1. Zn8SeTe7 (#25): DFT (r2SCAN) atomic volume 27.8 Å³ per atom
2. Ag4HgGe2Te7 (Cc): MACE-MPA-0+D3(BJ) (machine-learned potential) atomic volume 31.1 Å³ per atom
3. Y3Os2Au (#123): SG4 atomic volume 20.1 Å³ per atom
4. Sr2Ca2Sb2Te (#139): MS1 atomic volume 39.7 Å³ per atom
5. SnF4 (#15), at a pressure of 1 GPa: rVV10 atomic volume 11.7 Å³ per atom; vs experimental value: SnF4 (I4/mmm) at ambient pressure: volume = 13.01 Å³/atom (diffraction)
6. Cu4Se3 (#141): DFT-PBEsol atomic volume 21.8 Å³ per atom
7. C4H8N10O8 (#2), (001) biaxial strain, ε = +1.5%: PET-OMAD-S+D3(BJ) (machine-learned potential) atomic volume 9.8 Å³ per atom; vs experimental value: unstrained C4H8N10O8 (P-1): volume = 9.79 Å³/atom (296 K, diffraction)
8. FeMnO3 (#11), at a pressure of 12 GPa: DFT (r2SCAN) atomic volume 9.5 Å³ per atom
9. WSb2 (Pa-3): DFT-PBEsol atomic volume 24.3 Å³ per atom
10. BaCu2O2 (#141), (001) biaxial strain, ε = +2%: DFT (r2SCAN) atomic volume 16.9 Å³ per atom; vs experimental value: unstrained BaCu2O2 (I41/amd): volume = 16.48 Å³/atom (diffraction)
11. CaAu2 (#191): LAK atomic volume 24.1 Å³ per atom; vs experimental value: CaAu2 (Imma): volume = 21.88 Å³/atom (diffraction)
12. AlInB8P6Sb4 (#6), -2% strain applied along the [010] axis: PET-OMat-S (machine-learned potential) atomic volume 16.3 Å³ per atom
13. V2Mn4GeSi (P4/mmm), P4/mmm order with 67% unlike pairs: DFT (r2SCAN) (remark: doubtful) atomic volume 11.5 Å³ per atom
14. C2H6Cl2SO (#4), at a pressure of 4 GPa: PET-MAD-S 1.6+D3(BJ) (machine-learned potential) atomic volume 10.4 Å³ per atom
15. USn3 (#123), (110) biaxial strain, ε = +4.5%: SevenNet-0 (machine-learned potential) atomic volume 26.0 Å³ per atom; vs experimental value: unstrained USn3 (Pm-3m): volume = 24.49 Å³/atom (diffraction)
16. Mg3TeSe2 (#71): WC atomic volume 22.6 Å³ per atom